* cubic barium zirconium oxide, +1.5% uniaxial strain along [001]: DFT (r2SCAN) density ρ 6.117 g/cm3, average nearest-neighbor distance ⟨d_NN⟩ 2.278 Å, shortest Zr–neighbor distance in the first coordination shell 2.097 Å, maximum first-shell Zr–neighbour separation r_max 2.135 Å, average Poisson strain -0.305 %; vs expt.: unstrained BaZrO3 (Pm-3m): density 6.26 g/cm³ (pycnometry)
* tetragonal ZrCoAs (P42/mmc): DFT (PBE) density ρ 7.156 g/cm3, average nearest-neighbor distance ⟨d_NN⟩ 2.576 Å
* cubic MnRh (Pm-3m): DFT (PBEsol) density ρ 9.829 g/cm3, average nearest-neighbor distance ⟨d_NN⟩ 2.587 Å, lattice parameter along the a axis 2.988 Å, Mn-site bond length averaged over the 8 nearest neighbours 2.587 Å; vs expt.: a = 3.051 Å (CsCl type (B2), X-ray diffraction)
* monoclinic Mn3PtNi8 (C2/m): DFT (PBEsol) density ρ 10.21 g/cm3, average nearest-neighbor distance ⟨d_NN⟩ 2.481 Å, lattice parameter along the a axis 8.718 Å, unit-cell parameter b 5.032 Å, unit-cell edge length c 6.152 Å, β (conventional cell) 90.11 °
* rhombohedral CaHfH6 (R-3m): DFT (PBE) density ρ 6.107 g/cm3, average nearest-neighbor distance ⟨d_NN⟩ 1.995 Å, lattice parameter along the a axis 3.462 Å, unit-cell edge length c 17.65 Å, Ca-site bond length averaged over the 14 nearest neighbours 2.393 Å
* orthorhombic CoMgF4 (Cmmm): DFT (PBE) density ρ 3.748 g/cm3, average nearest-neighbor distance ⟨d_NN⟩ 2.025 Å, lattice parameter along the a axis 6.674 Å, unit-cell parameter b 6.694 Å, unit-cell edge length c 3.159 Å, Mg-site bond length averaged over the 6 nearest neighbours 2.027 Å
* wurtzite carborundum, started as wurtzite: DFT (r2SCAN) density ρ 3.223 g/cm3, average nearest-neighbor distance ⟨d_NN⟩ 1.882 Å, lattice parameter along the a axis 3.074 Å, unit-cell edge length c 5.047 Å, shortest Si–X distance (X any atom) 1.882 Å; vs expt.: density 3.2 g/cm³ (2H wurtzite, single crystal, X-ray density, X-ray diffraction), a = 3.076, c = 5.058 Å (2H)
* TiVMnCu (P4mm): DFT (PBEsol) density ρ 7.151 g/cm3, average nearest-neighbor distance ⟨d_NN⟩ 2.492 Å, lattice parameter along the a axis 2.913 Å, unit-cell edge length c 5.948 Å, Cu-site bond length averaged over the 14 nearest neighbours 2.740 Å
* orthorhombic ordered Ge0.375Si0.625 (Pmm2): DFT (PBEsol) density ρ 3.548 g/cm3, average nearest-neighbor distance ⟨d_NN⟩ 2.375 Å, lattice parameter along the a axis 3.898 Å, unit-cell parameter b 3.901 Å, unit-cell edge length c 11.03 Å, Ge-site bond length averaged over the 4 nearest neighbours 2.408 Å
* orthorhombic Ga3Al2N2As3 (Imm2): DFT (PBE) density ρ 4.767 g/cm3, average nearest-neighbor distance ⟨d_NN⟩ 2.117 Å, lattice parameter along the a axis 3.728 Å, unit-cell parameter b 18.55 Å, unit-cell edge length c 5.198 Å, N-site bond length averaged over the 4 nearest neighbours 2.049 Å
* Ti2Ru2AsP (P-6): DFT (LDA) density ρ 8.077 g/cm3, average nearest-neighbor distance ⟨d_NN⟩ 2.428 Å, lattice parameter along the a axis 6.212 Å, unit-cell edge length c 7.451 Å, Ti-site bond length averaged over the 15 nearest neighbours 2.886 Å
* 2H-copper aluminum dioxide (P63/mmc): DFT (r2SCAN) density ρ 5.138 g/cm3, average nearest-neighbor distance ⟨d_NN⟩ 1.875 Å, lattice parameter along the a axis 2.843 Å, unit-cell edge length c 11.32 Å, shortest Cu–X distance (X any atom) 1.866 Å; vs expt.: a = 2.863, c = 11.314 Å (delafossite, 2H); CuAlO2 (delafossite, R-3m): density 5.06 g/cm³
* YNiSb (F-43m): DFT (LDA) density ρ 7.436 g/cm3, average nearest-neighbor distance ⟨d_NN⟩ 2.693 Å, lattice parameter along the a axis 6.220 Å, Y-site bond length averaged over the 4 nearest neighbours 2.693 Å; vs expt.: a = 6.312 Å (diffraction)
* orthorhombic ordered Ta0.5Nb0.5P (Imm2), Imm2 order with 17% unlike pairs: DFT (r2SCAN) density ρ 8.798 g/cm3, average nearest-neighbor distance ⟨d_NN⟩ 2.532 Å, lattice parameter along the a axis 3.326 Å, unit-cell parameter b 3.330 Å, unit-cell edge length c 34.33 Å
* delta-hafnium(III) nitride: DFT (PBE) density ρ 13.64 g/cm3, average nearest-neighbor distance ⟨d_NN⟩ 2.271 Å, lattice parameter along the a axis 4.542 Å, Hf-site bond length averaged over the 6 nearest neighbours 2.271 Å; vs expt.: density 14 g/cm³ (theoretical density), a = 4.524 Å (B1 (NaCl))
* alpha-Ga4GeO8: PBE+D3(BJ) density ρ 5.510 g/cm3, average nearest-neighbor distance ⟨d_NN⟩ 1.867 Å, lattice parameter along the a axis 12.28 Å, unit-cell parameter b 3.036 Å, unit-cell edge length c 9.490 Å, β (conventional cell) 125.2 °; vs expt.: a = 12.169, b = 3.005, c = 9.414 Å (diffraction, on the paper's own axes)
* cubic titanium(II) chloride (Fm-3m): DFT (PBEsol) density ρ 3.441 g/cm3, average nearest-neighbor distance ⟨d_NN⟩ 2.650 Å, lattice parameter along the a axis 6.120 Å, Cl-site bond length averaged over the 10 nearest neighbours 2.896 Å; vs expt.: TiCl2 (P-3m1): density 3.13 g/cm³ (298 K)
* trigonal KEuAg2As2 (P-3m1): DFT (PBEsol) density ρ 6.304 g/cm3, average nearest-neighbor distance ⟨d_NN⟩ 2.810 Å, lattice parameter along the a axis 4.438 Å, unit-cell edge length c 8.596 Å, Ag-site bond length averaged over the 3 nearest neighbours 2.571 Å
* InF (Pm-3m): DFT (PBEsol) density ρ 6.378 g/cm3, average nearest-neighbor distance ⟨d_NN⟩ 2.829 Å, lattice parameter along the a axis 3.266 Å, In-site bond length averaged over the 8 nearest neighbours 2.829 Å
* hexagonal Sc2Zn2CP2 (P-6m2): DFT (PBE) density ρ 4.091 g/cm3, average nearest-neighbor distance ⟨d_NN⟩ 2.258 Å, lattice parameter along the a axis 3.803 Å, unit-cell edge length c 9.550 Å, average distance from the Zn site to its first coordination shell 1.976 Å
* tetragonal Fe9CoPd2 (P4/mmm): DFT (PBEsol) density ρ 8.888 g/cm3, average nearest-neighbor distance ⟨d_NN⟩ 2.483 Å, lattice parameter along the a axis 4.019 Å, unit-cell edge length c 8.956 Å, Co-site bond length averaged over the 12 nearest neighbours 2.573 Å
* trigonal ordered As2Se0.75S0.25 (P3m1): PBE+D3(BJ) density ρ 5.745 g/cm3, average nearest-neighbor distance ⟨d_NN⟩ 2.583 Å, lattice parameter along the a axis 3.693 Å, unit-cell edge length c 21.25 Å, average distance from the As site to its first coordination shell 2.710 Å
* CaZrO2I2 (P4mm): PBE+D3(BJ) density ρ 5.255 g/cm3, average nearest-neighbor distance ⟨d_NN⟩ 2.522 Å, lattice parameter along the a axis 3.806 Å, unit-cell edge length c 9.098 Å, Ca-site bond length averaged over the 4 nearest neighbours 2.362 Å
* cubic dicopper sulfide (Pn-3m): DFT (PBE) density ρ 4.333 g/cm3, average nearest-neighbor distance ⟨d_NN⟩ 2.147 Å, lattice parameter along the a axis 4.959 Å, Cu-site bond length averaged over the 2 nearest neighbours 2.147 Å; vs expt.: Cu2S (phase not stated): density 5.8 g/cm³ (298 K)